Computed values

SG4 predicts that Ag2B (space group Pnnm, #58) (constrained to the Pt2B lattice) has a calculated band-gap energy of 0.0 eV.
DFT-LDA predicts that Ag3BiCd2O6 (space group C2/m, #12) (-3% (010) biaxial strain) has a calculated band-gap energy of 0.0 eV.
HISS predicts that Hf2GeN4 (space group P-3m1) has a calculated band-gap energy of 1.6 eV.
SCAN0 gives AlInMgO4 (space group Imma, #74) a calculated band-gap energy of 5.4 eV.
HSE03 predicts that ordered In0.5Al0.5N (space group Pmc2_1, #26) (-2.4% (010) biaxial strain) has a calculated band-gap energy of 2.4 eV. Experiment gives In0.5Al0.5N (alloy, wurtzite, P63mc) an optical gap of 2.56 eV (film, sputtered on sapphire, degenerate n-type 10^20-10^21 cm-3, Burstein-Moss shifted).
vdW-DF3-opt1 predicts that ordered Mg0.5Zn0.5O (space group I4_1/amd, #141) (pressure: 7.5 GPa) has a calculated band-gap energy of 2.1 eV. Measurements on Mg0.5Zn0.5O (alloy, P63mc) find a band gap of 4.5 eV (film).
B1WC predicts that Cu4GeS6Si (space group Cm, #8) (remark: doubtful) has a calculated band-gap energy of 0.8 eV.
sX-LDA predicts that LaYO3 (space group P3m1) (-2.25% biaxial strain in the (0001) plane, other dimensions held) has a calculated band-gap energy of 5.4 eV.
LDA+SOC gives AgAuZr (space group I4mm, #107) a calculated band-gap energy of 0.0 eV.
HSE gives PbSiSn2 (space group C2, #5) (constrained to the Sn2GeSi lattice) (remark: doubtful) a calculated band-gap energy of 0.3 eV.
HSE predicts that Cd3STe4Zn2 (space group Imm2, #44) has a calculated band-gap energy of 1.6 eV.
AM05 gives Sc3TiZn4 (space group P4/mmm, #123) a calculated band-gap energy of 0.0 eV.